First-principles data

[PET-OMat-S (machine-learned potential)] YRhNi [Imma, No. 74] (remark: without LO-TO splitting): highest Γ-point phonon frequency = 261 cm^-1
[PBEsol] Mn3CdN [Pm-3m, No. 221], lattice parameters set to Mn3ZnN values (remark: without LO-TO splitting): highest Γ-point phonon frequency = 650 cm^-1
[PBEsol] In8SnPb [C2/m, No. 12], -1.6% biaxial strain parallel to (010) (remark: without LO-TO splitting): highest Γ-point phonon frequency = 117 cm^-1
[r2SCAN] MgGa4P4S [R3m, No. 160], lattice parameters set to CdGa4P4S values (remark: without LO-TO splitting): highest Γ-point phonon frequency = 403 cm^-1
[rVV10] PtSeTe [C2/m, No. 12], [010]–[001] shear strain: +0.75% (remark: without LO-TO splitting): highest Γ-point phonon frequency = 193 cm^-1
[HSE06] Cd2ZnTe3 [P3m1, No. 156], (0001) in-plane biaxial strain of +1%, no out-of-plane cell relaxation (remark: without LO-TO splitting): highest Γ-point phonon frequency = 175 cm^-1
[PET-MAD-S 1.6 (machine-learned potential)] FrYSe2 [R-3m, No. 166] (remark: without LO-TO splitting): highest Γ-point phonon frequency = 189 cm^-1
[Stillinger-Weber (force field)] Cd3Zn3S4Se2 [P3m1, No. 156] (remark: without LO-TO splitting): highest Γ-point phonon frequency = 442 cm^-1
[r2SCAN] Ta2TiCo9 [P-3m1, No. 164], -3% biaxial strain parallel to (0001) (remark: without LO-TO splitting): highest Γ-point phonon frequency = 342 cm^-1
[PET-OMAD-S (machine-learned potential)] Hf3Rh6Zn2Ga [Immm, No. 71], under 5 GPa (remark: without LO-TO splitting): highest Γ-point phonon frequency = 213 cm^-1
[SevenNet-0 (machine-learned potential)] GeSi3C3Sn [Cm] (remark: without LO-TO splitting): highest Γ-point phonon frequency = 755 cm^-1
[HSE06] BaPtNiAs2 [I-4m2, No. 119] (remark: without LO-TO splitting): highest Γ-point phonon frequency = 227 cm^-1
[PBEsol] Zr6PtZn [Pm-3, No. 200] (remark: without LO-TO splitting): highest Γ-point phonon frequency = 233 cm^-1
[PBEsol] Co4Ti3Fe [Im-3m], on the lattice of Co4Mn3Fe (remark: without LO-TO splitting): highest Γ-point phonon frequency = 361 cm^-1
[HSE06] SrAg2PbCl6 [R-3, No. 148], -1.5% strain applied along the [1-100] axis (remark: without LO-TO splitting): highest Γ-point phonon frequency = 225 cm^-1
[PBEsol] Pb3O4 [Pbam] (remark: without LO-TO splitting): highest Γ-point phonon frequency = 494 cm^-1; vs expt.: Pb3O4 (minium, P42/mbc): highest zone-centre phonon = 548 cm⁻¹ (powder, 295 K, micro-Raman)
[rVV10] ordered AlSeBr0.25Cl0.25I0.5 [P1, No. 1] (remark: without LO-TO splitting): highest Γ-point phonon frequency = 500 cm^-1
[PET-OMat-S (machine-learned potential)] ordered Cd0.2Hg0.8Se [Imm2, No. 44] (remark: without LO-TO splitting): highest Γ-point phonon frequency = 168 cm^-1
[r2SCAN+D3(BJ)] RbNa2TaSe4 [I-42m, No. 121] (remark: without LO-TO splitting): highest Γ-point phonon frequency = 276 cm^-1
[PET-OMAD-S+D3(BJ) (machine-learned potential)] kesterite Cu2ZnGeS4 [I-4], +3% biaxial strain in the (100) plane, other dimensions held (remark: without LO-TO splitting): highest Γ-point phonon frequency = 345 cm^-1
[PET-OMat-S (machine-learned potential)] CoTe5 [P2/m, No. 10], under 3 GPa (remark: without LO-TO splitting): highest Γ-point phonon frequency = 223 cm^-1
[optPBE-vdW] LaScIn2O6 [R-3, No. 148], lattice parameters set to LaAlIn2O6 values (remark: without LO-TO splitting): highest Γ-point phonon frequency = 642 cm^-1
[HSE06] ordered CdS0.6Se0.4 [I-4m2, No. 119], +1% strain applied along the [001] axis (remark: without LO-TO splitting): highest Γ-point phonon frequency = 284 cm^-1
[HSE12s] FeSi [Pm-3m], -1% biaxial strain in the (110) plane (remark: without LO-TO splitting): highest Γ-point phonon frequency = 365 cm^-1; vs expt.: unstrained FeSi (cubic B20, P213): highest zone-centre phonon = 436 cm⁻¹ (Raman scattering)
[HSE06] Ca3As2P [P-62m, No. 189], +0.75% strain applied along the [0001] axis (remark: without LO-TO splitting): highest Γ-point phonon frequency = 410 cm^-1
[r2SCAN] SrMg4S5 [C2/m] (remark: without LO-TO splitting): highest Γ-point phonon frequency = 327 cm^-1
[PBEsol] ordered SrMg0.5Zn0.5 [P4/mmm, No. 123], [100]–[001] shear strain: +1.12% (remark: without LO-TO splitting): highest Γ-point phonon frequency = 167 cm^-1
[r2SCAN] LaSc2Ga3 [P4/mmm, No. 123], +1.6% biaxial strain parallel to (001) (remark: without LO-TO splitting): highest Γ-point phonon frequency = 228 cm^-1
[PBEsol] FrAgF5 [C2/m, No. 12], +1% biaxial strain parallel to (010) (remark: without LO-TO splitting): highest Γ-point phonon frequency = 594 cm^-1
[PBEsol] PtPdAl2 [Fm-3m, No. 225] (remark: without LO-TO splitting): highest Γ-point phonon frequency = 295 cm^-1
[PBEsol] wurtzite CdS [P63mc, No. 186], +1% strain applied along the [0001] axis (remark: without LO-TO splitting): highest Γ-point phonon frequency = 294 cm^-1; vs expt.: CdS (F-43m): highest zone-centre phonon = 246 cm⁻¹ (film, 4.1 nm, 100 K, in situ resonant Raman)
[CHGNet 0.3.0 (machine-learned potential)] Pt4AgTiCu4 [Pmmm, No. 47], -4.5% biaxial strain parallel to (100) (remark: without LO-TO splitting): highest Γ-point phonon frequency = 204 cm^-1